WMoS2Se2 (Cm), +2.4% shear strain between [010] and [001] | PBE0@PBE | calculated band gap: 1.85 eV; vs experiment: WMoS2Se2 (alloy, P63/mmc): optical gap 1.74 eV (nanostructure, UV-Vis absorbance)
zinc blende GaN | HSEsol | calculated band gap: 2.70 eV; vs experiment: band gap 3.23 eV (zincblende, direct, modulated photoreflectance)
TaSiCSn (Pmn21) | DFT-LDA | calculated band gap: 0.00 eV
tetragonal LaSc2S4I (P4/mmm), -1% uniaxial strain along [100] | DFT (PBE) | calculated band gap: 0.75 eV